Computed values

According to DFT-PBEsol, AlInB2N4 [No. 156] (superlattice with 2/2 periodicity) has a cell volume per atom of 9.2 Å³ per atom.

According to r²SCAN+rVV10, Li2Mg2BiAs [No. 99] (superlattice with 1/1 periodicity) has an electronic density of states near the Fermi level (within about 0.4 eV) of 0.135 states/eV per atom.

At the DFT (LDA) level, an isolated sheet of niobium disulfide (NbS2) (double layer, interlayer rotation 180°, S–S eclipsed across the interface) shows an electronic density of states near the Fermi level (within about 0.2 eV) of 0.843 states/eV per atom and a bilayer binding energy of 0.223 J/m^2.

According to SevenNet-l3i5+D3(BJ) (machine-learned potential), an isolated sheet of Bi2Se2Te (double layer, interlayer rotation 180°, Se–Se eclipsed across the interface) has a bilayer binding energy of 0.214 J/m^2.

According to PBE+D3(BJ), an isolated sheet of vanadium ditelluride (VTe2) (bilayer, 180° twist, Te above subsurface Te) has a unit cell dimension a of 3.519 Å, an average nearest-neighbor distance of 2.678 Å, a z_max − z_min of the atomic positions of 10.14 Å and a center-to-center interlayer distance of 6.636 Å.

At the DFT-PBEsol level, SnPbSeTe [No. 11] (superlattice with 2/2 periodicity) shows a cell volume per atom of 29.7 Å³ per atom.

At the SCAN level, Au2Ni2Pd2InGe [No. 156] (superlattice with 1/1 periodicity) (remark: doubtful) shows an electronic density of states near the Fermi level (within about 0.4 eV) of 0.737 states/eV per atom.

According to DFT (LDA), an isolated sheet of MoSeTe (remark: doubtful) has a conduction band minimum below the vacuum level of 4.39 eV.

At the PBE+D3 level, InGaSbBi [No. 160] (superlattice with 2/2 periodicity) shows an electronic density of states near the Fermi level (within about 0.4 eV) of 0.096 states/eV per atom.

At the DFT-PBEsol level, zirconium carbosulfide MAX phase [No. 194] shows a cell volume per atom of 15.0 Å³ per atom. Experiment gives Zr2CS (P63/mmc) a volume of 15.12 Å³/atom (diffraction).

According to DFT-PBE, LiAgF2 [P63/mmc] has a calculated band gap Eg of 1.73 eV.

According to DFT-PBE, 1T-NiTe2 [P-3m1] has an electronic density of states near the Fermi level (within about 0.4 eV) of 0.531 states/eV per atom.

At the DFT-PBE level, V2TaTiC4 [No. 10] (superlattice with 1/1 periodicity) shows an E_f of -0.64 eV per atom.

At the HSE06@PBE level, NaLiZn3Te4 [P-43m] (1 + 1 superlattice) shows a calculated band gap Eg of 2.02 eV.

According to DFT-PBEsol, InAlSbAs [No. 6] (superlattice with 2/2 periodicity) has a calculated band gap Eg of 0.00 eV.

At the revPBE level, TaVCN [No. 156] shows an electronic density of states near the Fermi level (within about 0.4 eV) of 0.610 states/eV per atom.

At the DFT-PBE level, hcp Li [P63/mmc] shows a cell volume per atom of 19.8 Å³ per atom. In the lab, it shows a volume of 21.34 Å³/atom (78 K, diffraction).

At the DFT-PBEsol level, K4Cl2IBr [No. 10] (superlattice with 1/1 periodicity) (remark: doubtful) shows a reciprocal of the direction-averaged inverse hole effective mass of 1.220 m_e.

At the rSCAN level, TaNb5C3N3 [P-62m] (2 + 2 superlattice) shows an electronic density of states near the Fermi level (within about 0.4 eV) of 0.371 states/eV per atom.

According to DFT-PBEsol, CoNiGeSi [Pm] has an average distance between Co and its 10 nearest neighbours of 2.490 Å.

According to GFN1-xTB (tight binding), MoWS2Se2 [P-6m2] (1 + 1 superlattice) (remark: doubtful: it relaxed to a cell whose proportions differ from the given one's by over 8%) has a reciprocal of the direction-averaged inverse hole effective mass of 1.087 m_e, an isotropic shear modulus μ (Hill approximation) of 33.09 GPa, an E_Hill of 82.82 GPa, a c11 of 166.1 GPa, a c12 of 30.85 GPa and a c13 of 10.70 GPa.

At the PET-OMat-S (machine-learned potential) level, CoNiSi2Ge2 [No. 123] (superlattice with 2/2 periodicity) shows an E_f of -0.28 eV per atom.

At the DFT-PBE level, ordered SnS0.5Te0.5 [No. 6] shows an average Sn nearest-neighbor distance of 2.671 Å.

According to DFT-PBE, Mg2TeSe [P4/nmm] (2 + 2 superlattice) has an elastic-constant Debye temperature TD of 314.6 K.